First-principles data

With SevenNet-l3i5+D3(BJ) (machine-learned potential), we obtain for Mg3ZnCd2S3Se3 (P31m) a Hill shear modulus of 15.19 GPa, a Hill-averaged Young's modulus of 41.74 GPa, a highest zone-center phonon frequency of the computed cell of 329.5 cm⁻¹, an alloy formation enthalpy from the P3m1 parent compounds MgCdSSe and MgZnSSe of -3.504 meV atom⁻¹, a VRH Poisson's ratio of 0.374 and a vL (polycrystal) of 4.371 km/s.

With rev-vdW-DF2, we obtain for a 2D sheet of GeBiSbSe4 (R3m) (1 monolayer) (remark: doubtful) an ionization potential (IP) of 5.88 eV.

Calculations on Hf2RuNi(110) (Fm-3m) (6.8 Å thick) with rVV10 yield a workfunction of 4.37 eV.

Calculations on SnCuO2 (P4mm) with DFT (LDA) (remark: doubtful: it relaxed to a cell whose proportions differ from the given one's by over 8%) yield a volume of 13.5 Å3/atom.

With PBE+rVV10L, we obtain for PdSe2 (Pa-3) (remark: doubtful: it includes the strain energy of another functional's geometry) a formation enthalpy of -0.27 eV per atom.

With DFT-PBEsol, we obtain for AlPO4(100) (I-4) (5.1 Å thick) a nearest-neighbor distance averaged over all atoms of 1.587 Å, a z_max − z_min of the slab's atomic positions of 2.483 Å and a smallest interatomic separation of 1.533 Å.

With PBE0@PBE, we obtain for 3C-GaP a calculated largest Eg near the Fermi energy of 2.977 eV and a calculated E_gap (HOMO-LUMO) of 2.977 eV. In the lab, it shows a band gap of 2.2 eV (surface-barrier photoresponse).

With DFT (r2SCAN), we obtain for the (100) surface of Pb2SSe (P4/nmm) (8.6 Å film) an E_vac − E_CBM of 3.27 eV.

Calculations on VPtNi (Imm2) with DFT-PBEsol (remark: doubtful: it includes the strain energy of another functional's geometry) yield a formation enthalpy of -0.44 eV per atom.

With DFT-PBE, we obtain for a Ta_Mo center (site 1 of 2) in Nb2W3Mo2 (Fmm2) (Ta doping level: 25%) an electronic DOS in a window of about ±0.4 eV centered on the Fermi energy of 0.598 states/eV per atom.

With DFT-PBEsol, we obtain for Pb3Se2Te(110) (I4/mmm) (12.5 Å thick) an E_vac − E_CBM of 3.74 eV.

Calculations on the (010) surface of SrVN2 (P21/c) (11.0 Å film) with hybrid DFT (HSE06) yield a workfunction of 3.31 eV.

With MACE-MPA-0 (machine-learned potential), we obtain for ZrTiVN3 (P3m1) a lowest zone-center optical phonon frequency (negative if imaginary) of 111.6 cm⁻¹.

With DFT-PBEsol, we obtain for the (110) surface of HfTiN2 (P4/mmm) (8.8 Å film) an electronic DOS in a window of about ±0.2 eV centered on the Fermi energy of 0.504 states/eV per atom.

With DFT-PBEsol, we obtain for Ru2CoNiAl4 (R-3m) an electronic DOS in a window of about ±0.4 eV centered on the Fermi energy of 0.275 states/eV per atom.

Calculations on the (010) surface of B5N2P3 (Imm2) (7.4 Å film) with DFT-PBE yield a surface energy per unit area of 1.66 J/m².

Calculations on LiAg3Pd2H4 (Amm2) with DFT-PBE (remark: doubtful: it relaxed to a cell whose proportions differ from the given one's by over 8%) yield an electronic DOS in a window of about ±0.4 eV centered on the Fermi energy of 0.141 states/eV per atom, a highest zone-center phonon frequency of the computed cell of 1592 cm⁻¹ and an alloy formation enthalpy from the I4/mmm parent compounds Li2PdH2 and Ag2PdH2 of -7.402 meV atom⁻¹.

With DFT-PBEsol, we obtain for NiO2(110) (I4/m) (13.3 Å thick) a nearest-neighbor distance averaged over all atoms of 1.844 Å and a smallest interatomic separation of 1.802 Å.

Calculations on a V_Mg^0 center (site 2 of 3) in MgSnO2 (Pm) (24-atom supercell, elemental reference states) with MACE-MPA-0 (machine-learned potential) (remark: doubtful: it includes the strain energy of another functional's geometry) yield a formation energy E_f of 4.13 eV.

With DFT (r2SCAN), we obtain for an O_i^0 center in Zr6Co4GeSi5 (Cm) (simulation box of 48 atoms) an electronic DOS in a window of about ±0.4 eV centered on the Fermi energy of 0.652 states/eV per atom.

With r²SCAN+SOC, we obtain for W2MoGeSi5 (Cm) (remark: doubtful: it includes the strain energy of another functional's geometry) a formation enthalpy of -0.26 eV per atom.

Calculations on HfZr2TiN4 (Pmm2) with DFT-PBE yield a formation enthalpy of -1.72 eV per atom.

With DFT-PBE, we obtain for the (11-20) surface of InAlBAs3 (P3m1) (3.9 Å film) a nearest-neighbor distance averaged over all atoms of 2.261 Å, a z_max − z_min of the slab's atomic positions of 3.003 Å and a smallest interatomic separation of 2.002 Å.

With DFT (LDA), we obtain for Sc substituting for Zr (site 1 of 2) in Zr2TaNbN4 (Pmm2) (12.5% Sc) an electronic DOS in a window of about ±0.4 eV centered on the Fermi energy of 0.348 states/eV per atom.